DFT results

Ru$_2$CoLa$_6$Ba$_3$ (P$\bar{3}$1m); r²SCAN; average volume per atom: 38.3 Å^3/atom
ordered TiTa$_{0.5}$Nb$_{0.5}$Co$_6$ (P4/mmm), -0.8% [100] uniaxial strain; SevenNet-0 (machine-learned potential); average volume per atom: 11.8 Å^3/atom
Fe4Co3 (I4/mmm), at 16 GPa; MEAM (force field); average volume per atom: 10.9 Å^3/atom
C$_4$H$_5$IN$_2$O (P$\bar{1}$), under an applied pressure of 2 GPa; PET-MAD-S 1.6+D3(BJ) (machine-learned potential); average volume per atom: 10.3 Å^3/atom; vs experiment: C4H5IN2O (P-1) at ambient pressure: volume = 12.42 Å³/atom (296 K, diffraction)
C7H3AtN4 (P21), at 1.5 GPa; PET-MAD-S 1.6+D3(BJ) (machine-learned potential); average volume per atom: 12.0 Å^3/atom
TaCsAs$_2$O$_8$ (C2/m); GGA-PBEsol; average volume per atom: 18.0 Å^3/atom
Pb3ZnTaNbO9 (P3m1); r²SCAN; average volume per atom: 13.5 Å^3/atom
PtCuO$_3$ (Cmmm); GGA-PBEsol; average volume per atom: 10.7 Å^3/atom
Sn$_7$Ge$_4$C (P3m1); GFN1-xTB (tight binding); average volume per atom: 27.1 Å^3/atom
MnCuIn$_2$S$_4$ (Amm2); MACE-MPA-0 (machine-learned potential); average volume per atom: 23.1 Å^3/atom
Ti5Si (Cmmm), at 5 GPa; PET-MAD-S 1.6 (machine-learned potential); average volume per atom: 15.3 Å^3/atom
AgBa$_2$B$_2$Se$_6$ (C2/m); r²SCAN; average volume per atom: 26.7 Å^3/atom
Ag$_4$Pt$_7$ (C2/m); SevenNet-l3i5 (machine-learned potential); average volume per atom: 16.4 Å^3/atom
Bi$_2$GeN$_2$O$_2$ (P$\bar{3}$m1); vdW-DF-C09; average volume per atom: 17.6 Å^3/atom
PbSnZnSe3 (P3m1); HSE; average volume per atom: 32.9 Å^3/atom
Ag (Im-3m), +1.2% uniaxial strain along [001]; SCC-DFTB (tight binding); average volume per atom: 19.2 Å^3/atom; vs experiment: unstrained Ag (Fm-3m): volume = 17.06 Å³/atom (diffraction)